According to r2SCAN, tetragonal Au3Pt4Si (P4/mmm) (at 9 GPa) has a computed E_g of 0.00 eV.

According to r2SCAN, orthorhombic BaCo2Si (Pmmn) has a volume per atom of 20.8 Å³/atom.

At the PET-MAD-S 1.6 (machine-learned potential) level, tetragonal Cs2SI2Br4 (I4/mmm) shows a volume per atom of 37.0 Å³/atom.

According to v2-sregTM, C40 titanium disilicide (P6222) (+1.5% uniaxial strain along [1-100]) has an electronic density of states near the Fermi level (within about 0.2 eV) of 0.396 states/eV per atom.

At the rVV10 level, C6H14N4O4Te2 (P-1) (remark: doubtful) shows an electron effective mass m* of 3.08 m₀.

According to vdW-DF-C09, triclinic C22H14 (pentacene) (P-1) (at 1 GPa) (remark: doubtful: it relaxed to a cell whose proportions differ from the given one's by over 8%) has a volume per atom of 8.1 Å³/atom. When C22H14 (P-1) at ambient pressure is measured, the volume is 9.68 Å³/atom (293 K, diffraction).

According to rSCAN, rhombohedral Mn2SbBi (R-3m) (on the lattice of Sc2SbBi) has an electronic density of states near the Fermi level (within about 0.2 eV) of 0.312 states/eV per atom, a ⟨v_F⟩ of 8.412 10⁵ m/s, an electron spin polarization in an energy window around E_F of 64.05 % and a maximum site-projected spin moment of 4.223 μB.

According to mBEEF, monoclinic BiSeI (bismuth selenoiodide) (P21/m) (-1% biaxial strain in the (100) plane) has a computed E_g of 1.71 eV. In the lab, unstrained BiSeI (Pnma) shows a band gap of 1.3 eV (experimental value quoted from Springer Materials).